Within DFT (PBEsol), Co2 La1 Si1 Sn1 in I4mm (on the lattice of LaCo2SiGe) is found to have a density of states N(E) averaged over approximately E_F ± 0.2 eV of 0.690 states/eV per atom.
Within SevenNet-l3i5 (machine-learned potential), Y3Ru2In in P4/mmm is found to have a lowest zone-center optical phonon frequency (negative if imaginary) of 46.87 cm-1.
Within DFT (r2SCAN), Al1 B1 Hf1 Ti2 in P4/mmm is found to have a lowest zone-center optical phonon frequency (negative if imaginary) of 163.9 cm-1.
Within vdW-DF3-opt1, Ni3 Ta4 in P6/mmm is found to have an average volume per atom of 14.4 Å^3/atom.
Within hybrid DFT (HSE06), Al2 Ga1 In3 Sb6 in P31m (-0.75% biaxial strain in the (0001) plane) is found to have a calculated band gap of 0.81 eV.
Within DFT (r2SCAN), As1 Ga6 P4 Sb1 in P3m1 is found to have an average volume per atom of 22.0 Å^3/atom.
Ca1 Cl4 Na2 in C2/m was studied in r²SCAN+D3(BJ), where its average electron effective mass equals 0.98 mₑ.
Within hybrid DFT (HSE06), N3 Sc1 W1 in R3c is found to have a calculated direct band gap of 2.516 eV.
Al1 La1 Li2 O4 in I-42m was studied in PBE0, where its calculated band gap equals 7.31 eV.
Ca1 Cu1 O2 in P4/mmm (+3% biaxial strain in the (100) plane) was studied in PET-OMAD-S (machine-learned potential), where its average volume per atom equals 12.0 Å^3/atom.
Within hybrid DFT (HSE06), Co1 Ni1 Pt2 in P4/mmm (remark: doubtful) is found to have an enthalpy of formation of -0.40 eV/atom.
Ti3Ge in Pm-3m was studied in HISS, where its elastic constant C33 equals 194.0 GPa, its elastic constant C44 equals 114.8 GPa and its isotropic Poisson ratio (VRH) equals 0.273.
Within DFT (PBEsol), Ni1 Ti4 Zn1 in P4/mmm is found to have a density of states N(E) averaged over approximately E_F ± 0.4 eV of 0.846 states/eV per atom.
Within hybrid DFT (HSE06), Al1 B1 Cr2 in P63/mmc (-0.8% uniaxial strain along [11-20]) is found to have an average volume per atom of 11.0 Å^3/atom.
Within DFT (PBEsol), Al1 Ga1 N2 in Pmmn (at 4 GPa) is found to have a lowest zone-center optical phonon frequency (negative if imaginary) of 157.8 cm-1, a directionally averaged lattice thermal conductivity κ_L at 300 K of 20.71 W/m·K and an average lattice thermal conductivity of the isotopically pure crystal at 300 K of 20.84 W/m·K.
Within MACE-MPA-0 (machine-learned potential), Pt2AgS3 in P-3m1 is found to have an average volume per atom of 19.3 Å^3/atom.
Within rVV10, In4 S1 Se3 in R3m (at 0.5 GPa) is found to have a lowest zone-center optical phonon frequency (negative if imaginary) of 21.80 cm-1.
La1 Mo1 N3 in Pmc21 (+1.6% uniaxial strain along [010]) was studied in DFT (r2SCAN), where its average volume per atom equals 13.6 Å^3/atom.
Within SG4, Ca1 O2 S2 Sr3 in P4/mmm (remark: doubtful: the cell and its end members may not have kept one structure) is found to have a mixing energy relative to Sr3CaO4 and Sr3CaS4 in the Pm-3m structure of 256.1 meV atom⁻¹.
Ca1 Mg1 Te2 in R-3m (-3.6% biaxial strain in the (0001) plane) was studied in DFT (r2SCAN), where its average volume per atom equals 27.9 Å^3/atom.
Within DFT (PBEsol), NiAs-type SnCu in P63/mmc (+1% biaxial strain in the (0001) plane) is found to have an average volume per atom of 18.5 Å^3/atom. Measurements on unstrained SnCu (P63/mmc) find a volume of 19.33 Å³/atom (diffraction).
Ga4 In1 P5 in Imm2 was studied in r²SCAN+D3(BJ)-ATM, where its average volume per atom equals 21.0 Å^3/atom.
Cd1 Mg3 Zn1 in Imm2 (at 1.5 GPa) was studied in HSEsol, where its density of states N(E) averaged over approximately E_F ± 0.2 eV equals 0.252 states/eV per atom.
Cu2 La1 Zn2 in I4/mmm (+2% biaxial strain in the (110) plane) was studied in DFT (PBEsol) (remark: without LO-TO splitting), where its maximum zone-center phonon frequency (no LO-TO splitting) equals 194 cm-1.